First-principles data

Compound	Space group	Theory	Result	lab value
PaPbSb	P4/nmm	r2SCAN+rVV10	V/N 27.8 Å³/atom	-
triclinic Ba3SiO4Te	No. 1	PBE	V/N 25.0 Å³/atom	-
rhombohedral Rb3ZrBBr10	No. 160	r²SCAN	ρ 2.81 g/cm3; energy of cohesion 3.35 eV per atom	-
rhombohedral Na2CaMnCl6	No. 148	r2SCAN+U	V/N 24.9 Å³/atom	-
PrAs	Fm-3m	PBE	V/N 28.2 Å³/atom	volume = 26.96 Å³/atom (diffraction)
CuMnCl4	I-4	PBE	ρ 2.35 g/cm3; energy above the lowest-energy combination of other phases 6 meV/atom; energy of cohesion 3.02 eV per atom	-
orthorhombic OsSbAs	No. 19	r²SCAN	ρ 11.11 g/cm3; energy above the lowest-energy combination of other phases 33 meV/atom; energy of cohesion 4.65 eV per atom	-
monoclinic ferrous titanate	No. 9	PBEsol+DMFT at 600 K	magnetic-ion contribution to the states at the poorer edge of that gap 8 %	-